First-principles data

At the r2SCAN level, rhombohedral V2IrC (R3m, no. 160) shows a mean atomic volume of 11.4 A^3/atom.

According to HSE06, orthorhombic Al3Ni2 (Immm, no. 71) (+2% (100) biaxial strain) (remark: doubtful: it relaxed to a cell whose proportions differ from the given one's by over 8%) has a mean atomic volume of 13.3 A^3/atom.

At the LDA level, ZrHfGa6 (P4/mmm) shows a mean atomic volume of 16.2 A^3/atom.

At the r2SCAN level, hexagonal Ti4CuInN2 (P-6m2, no. 187) shows a mean atomic volume of 13.3 A^3/atom.

At the PBEsol level, monoclinic KTl2TaO4 (Cm, no. 8) (-1.5% (001) biaxial strain) shows a mean atomic volume of 20.5 A^3/atom.

According to MACE-MPA-0 (machine-learned potential), tetragonal Sc3Pt2Ga (P4/mmm, no. 123) has a mean atomic volume of 18.3 A^3/atom.

According to LDA, trigonal Y3Zn2Ga (P-3m1, no. 164) has a mean atomic volume of 21.1 A^3/atom.

According to TM, TiV4W (F-43m) (+1% biaxial strain in the (001) plane) has a mean atomic volume of 14.4 A^3/atom.

At the PBEsol level, NaMg2InS4 (I-42m) shows a mean atomic volume of 24.4 A^3/atom.

According to r2SCAN-L, T-YNbO4 has a mean atomic volume of 12.4 A^3/atom. Experiment gives YNbO4 (C2/c) a volume of 12.22 Å³/atom (diffraction).

According to PBEsol, rhombohedral KGdTe2 (R-3m, no. 166) has a mean atomic volume of 34.9 A^3/atom. As measured, KGdTe2 (R-3m) has a volume of 35.66 Å³/atom (diffraction).

According to SCAN, tetragonal TaGaAl2 (I4/mmm, no. 139) has a mean atomic volume of 15.5 A^3/atom.

At the PBEsol level, Fe3Ti2Si (P-3m1) shows a mean atomic volume of 11.5 A^3/atom.

At the HSE06 level, tetragonal Ti3Cu2 (I4/mmm, no. 139) (P = 2 GPa) shows a mean atomic volume of 14.7 A^3/atom.

According to HSE06+D3(BJ), delta-Sb2Te (+3% (0001) biaxial strain) has a mean atomic volume of 30.4 A^3/atom.

At the vdW-DF2 level, SrCoAl6 (P4/mmm) shows a mean atomic volume of 19.9 A^3/atom.

According to PBEsol, rhombohedral V2AlC (R-3m, no. 166) has a mean atomic volume of 11.9 A^3/atom.

According to PBEsol, rhombohedral RbCd4P2As (R-3m, no. 166) has a mean atomic volume of 25.2 A^3/atom.

At the rev-vdW-DF2 level, rhombohedral Cu2TeBr6 (R-3, no. 148) (uniaxial strain ∥ [1-100]: -1.2%) shows a mean atomic volume of 28.4 A^3/atom.

According to PBEsol, rhombohedral YScO3 (R3c, no. 161) has a mean atomic volume of 12.6 A^3/atom.

According to r2SCAN, beta-Be3N2 has a mean atomic volume of 6.8 A^3/atom. Experiment gives Be3N2 (Ia-3) a volume of 6.75 Å³/atom (diffraction).

At the r2SCAN level, hexagonal LaPdAs (P63/mmc, no. 194) shows a mean atomic volume of 22.4 A^3/atom.

At the r2SCAN level, tetragonal LiAlSnS4 (I-4, no. 82) shows a mean atomic volume of 23.4 A^3/atom.

According to LDA, tetragonal MgZnO2 (I-42d, no. 122) has a mean atomic volume of 11.5 A^3/atom.

At the r2SCAN+SOC level, trigonal LiIrTe2 (P-3m1, no. 164) shows a mean atomic volume of 22.1 A^3/atom.

According to r2SCAN, monoclinic CaBi2S3O (Cm, no. 8) has a mean atomic volume of 25.0 A^3/atom.

At the vdW-DF3-opt1 level, trigonal SbS (P-3m1, no. 164) shows a mean atomic volume of 25.0 A^3/atom.

At the PBEsol level, Pb3Mg2S5 (R-3m) shows a mean atomic volume of 22.4 A^3/atom.

At the LDA level, YIrP2 (I-4m2) shows a mean atomic volume of 17.5 A^3/atom.

According to rVV10, tetragonal TaNbSe (P4/nmm, no. 129) has a mean atomic volume of 19.7 A^3/atom.

According to optB88-vdW, β-MoGe2 (I4/mmm) has a mean atomic volume of 16.0 A^3/atom. Measurements on MoGe2 (Pnma) find a volume of 15.65 Å³/atom (diffraction).

At the SevenNet-0 (machine-learned potential) level, monoclinic Cr2MoRh6Pt3 (C2/m, no. 12) shows a mean atomic volume of 14.4 A^3/atom.